First-principles data

DFT-HSE06 gives KLuSe2 (P-3m1, trigonal) (-2% biaxial strain in the (10-10) plane) a calculated band gap of 2.8 eV.
DFT-r2SCAN predicts that CuPN2 (I-42d) (+2.25% uniaxial strain along [110]) (remark: doubtful: two programs disagree under PBEsol) has a mean lattice thermal conductivity at 300 K of 11.36 W/(m K), a lattice thermal conductivity across the c axis at 300 K of 10.79 W/(m K) and a mean lattice thermal conductivity at 300 K with a single isotope of each element of 11.39 W/(m K).
DFT-r2SCAN gives K2HgF5 (P4/mmm) a density of states within about 0.2 eV of the Fermi level of 0.618 states/eV per atom.
rVV10 predicts that Ar (Pm-3n) (at 6 GPa) (remark: without LO-TO splitting) has a top optical phonon of 267 cm-1.
MACE-MPA-0 (machine-learned potential) gives Nb3WAl2 (P4/mmm, tetragonal) a highest zone-centre vibration of the computed cell of 299.0 cm⁻¹.
DFT-r2SCAN gives BaSc2AgZn (I4mm) (remark: without LO-TO splitting) a top optical phonon of 183 cm-1.
DFT-r2SCAN gives NbTiGe2 (P2/m, monoclinic) a phonon-limited resistivity at 300 K of 34 μΩ cm.
GFN1-xTB (tight binding) gives epsilon-Ti2N (P42/mnm) a volume of 12 Å³/atom. As measured, it has a volume of 12.37 Å³/atom (diffraction).
HISS gives MgRh2NiC (P4/mmm, tetragonal) (-1.6% biaxial strain in the (110) plane) a lowest optical phonon at the zone centre (negative if imaginary) of 116.5 cm⁻¹.
PET-OMAD-S (machine-learned potential) predicts that Zr2PtPdSi2 (Pmn21, orthorhombic) has a shear modulus (Hill average) of 90.89 GPa, a Young's modulus (Hill average) of 230.9 GPa, a Poisson's ratio (Hill average) of 0.270, a longitudinal speed of sound in a polycrystal of 5.567 km/s, a transverse speed of sound in a polycrystal of 3.123 km/s and an elastic Debye temperature of 410.3 K.
DFT-r2SCAN gives Mg6Te5S (Pm, monoclinic) an energy of formation of -1.1 eV/atom.
HISS predicts that MgCd4Se5 (R3m, rhombohedral) (+1.2% biaxial strain in the (0001) plane) has a calculated smallest direct gap of 2.129 eV, an energy relative to the unstrained cell of 2.352 meV/atom and a mean in-plane stress, positive in tension of 1.111 GPa.
HISS predicts that MgHgTe2 (Pmn21, orthorhombic) (at 1 GPa) has a calculated smallest direct gap of 1.757 eV.
r²SCAN+D3(BJ) predicts that Bi3AsSe6 (R3m) has a density of 7.133 g/cm³, a mean distance to the nearest neighbour of 2.831 Å, a lattice constant a of 4.048 Å, a lattice constant c of 57.87 Å and a mean distance from the Se site to its first shell of neighbours of 2.903 Å.
r²SCAN+D3(BJ)-ATM predicts that Ca2CdSO6 (R-3, rhombohedral) has a static permittivity of 16.
DFT-HSE06 predicts that Rb2K2SeS (Pmn21, orthorhombic) has an energy of formation of -1.1 eV/atom.
mBJ predicts that MgZnSe2 (R-3m, rhombohedral) (-3.6% biaxial strain in the (10-10) plane) has a calculated band gap of 1.3 eV.
r²SCAN+D3(BJ) gives HfSn3SSe7 (P3m1) a hole mass (harmonic mean over directions) of 0.310 m_e.
HISS predicts that TiRh5 (Cmmm, orthorhombic) (remark: without LO-TO splitting) has a top optical phonon of 277 cm-1.
DFT-PBEsol predicts that AgGaSe2O8 (C2/m) (-3% biaxial strain in the (001) plane) has a volume of 13 Å³/atom.
Tersoff (force field) gives 4H-Ge (+3.6% biaxial strain in the (11-20) plane, other dimensions held) an energy relative to the unstrained cell of 32.10 meV/atom and a mean in-plane stress, positive in tension of 5.815 GPa.
DFT-r2SCAN gives Ca2RuGaN (P4/mmm, tetragonal) (remark: without LO-TO splitting) a top optical phonon of 708 cm-1.
DFT-r2SCAN predicts that Au3NbSe4 (P-43m, cubic) has a lowest optical phonon at the zone centre (negative if imaginary) of 28.20 cm⁻¹.
TASK gives Mg2HgS3 (Cc, monoclinic) a calculated band gap of 3.1 eV.
PBEsol+SOC predicts that TiAg3 (P63/mmc, hexagonal) (-1% biaxial strain in the (0001) plane) has a net moment of 0.2 μB/atom.
DFT-r2SCAN predicts that Ti3Cu4Si2 (P-62m, hexagonal) (on the lattice of Ti3Cu4Ge2) (remark: doubtful) has a phonon-limited resistivity at 300 K of 79 μΩ cm.
EAM (force field) gives FeAu5 (Cmmm) a shear modulus (Hill average) of 39.92 GPa, a Young's modulus (Hill average) of 111.4 GPa, a Poisson's ratio (Hill average) of 0.396, a longitudinal speed of sound in a polycrystal of 3.578 km/s, a transverse speed of sound in a polycrystal of 1.488 km/s and an elastic Debye temperature of 199.0 K.
DFT (LDA) predicts that MnSi (Pm-3m, cubic) has an elastic constant C44 of 148.4 GPa, a Poisson's ratio (Hill average) of 0.289, a longitudinal speed of sound in a polycrystal of 8.056 km/s, a transverse speed of sound in a polycrystal of 4.386 km/s and an elastic Debye temperature of 668.7 K. Measurements on MnSi (P213) find a Debye temperature of 660 K (single crystal, from elastic constants, from measured low-temperature elastic constants).
HISS+SOC gives MgAg4Sn (F-43m) (on the lattice of MgCu4Sn) a density of states within about 0.2 eV of the Fermi level of 0.102 states/eV per atom.
PET-OMat-S (machine-learned potential) predicts that NbPt4 (I4/m, tetragonal) has a shear modulus (Hill average) of 83.92 GPa, a Young's modulus (Hill average) of 226.0 GPa, an elastic constant C11 of 339.4 GPa, an elastic constant C12 of 181.9 GPa, an elastic constant C13 of 210.7 GPa and an elastic constant C33 of 324.5 GPa.
DFT (LDA) predicts that Si4C3Ge (Pmm2) (+2% biaxial strain in the (001) plane) has a calculated band gap of 0.0 eV.
DFT-HSE06 predicts that Hf2MoSiC4 (P3m1, trigonal) (+1.5% uniaxial strain along [1-100]) has a calculated band gap of 0.0 eV.